Simulation summary

Compound	Symmetry	Theory	Atomic volume [Å3/atom]	experiment
orthorhombic Ba4B11O20F	Cmc21, orthorhombic	revTPSS	12.3	volume = 12.04 Å³/atom (296 K, diffraction)
cubic bismuth orthosilicate	I-43d, cubic	optB88-vdW	14.6	volume = 14.38 Å³/atom (diffraction)
monoclinic SrHI3O9	P21/c, monoclinic	optB88-vdW	14.8	-
CrB-type ZrPd	-	r2SCAN	19.1	-
hexagonal Zn2Mo3O8	P63mc, hexagonal	MS2	10.9	volume = 11.03 Å³/atom (293 K, diffraction)
orthorhombic heptachromium tricarbide	Pnma, orthorhombic	B3LYP	11.2	volume = 9.63 Å³/atom (diffraction)
gamma′-Fe4N	Pm-3m	OFR2	10.7	Fe4N (P-43m): volume = 10.89 Å³/atom (diffraction)
YCrO4	I41/amd	PBE0	13.1	volume = 13.17 Å³/atom (diffraction)
kagome-staircase nickel orthovanadate	-	rev-vdW-DF2	10.5	volume = 10.74 Å³/atom (diffraction)
tetragonal SrCu2O2	I41/amd, tetragonal	vdW-DF3-opt2	14.6	-
monoclinic thorium dicarbide	-	PBE0	15.5	volume = 14.69 Å³/atom (diffraction)
tetragonal thallium monoselenide	-	LDA	26.2	volume = 28.02 Å³/atom (diffraction)
K2PdSe10	Pbam	SCAN	29.9	-
delta-AuSn	P63/mmc	rev-vdW-DF2	23.4	volume = 22.35 Å³/atom (diffraction)
cubic silicon diphosphide	-	AM05	15.3	volume = 15.36 Å³/atom (diffraction)
β-AgI	P63mc	vdW-DF-cx	34.2	volume = 34.03 Å³/atom (diffraction)
B2 ScRh	Pm-3m, cubic	r2SCAN	16.5	volume = 16.45 Å³/atom (diffraction)
Rb2Zn3(SeO3)4	P21/c	PBEsol	17.5	volume = 17.32 Å³/atom (293 K, diffraction)
hexagonal bismuth telluride chloride	P63mc, hexagonal	r2SCAN	34.8	-
pyrochlore neodymium zirconate	-	LDA	13.4	volume = 13.86 Å³/atom (diffraction)
monoclinic calcium metavanadate	C2/m, monoclinic	optB88-vdW	13.9	-
cubic thulium sesquisulfide	Ia-3, cubic	r²SCAN+D4	24.1	volume = 24.35 Å³/atom (diffraction)
orthorhombic GdNi	Cmcm, orthorhombic	B3LYP	21.2	volume = 20.62 Å³/atom (diffraction)
monoclinic LaSbS2Br2	P21/c, monoclinic	HSE06	30.6	volume = 28.48 Å³/atom (diffraction)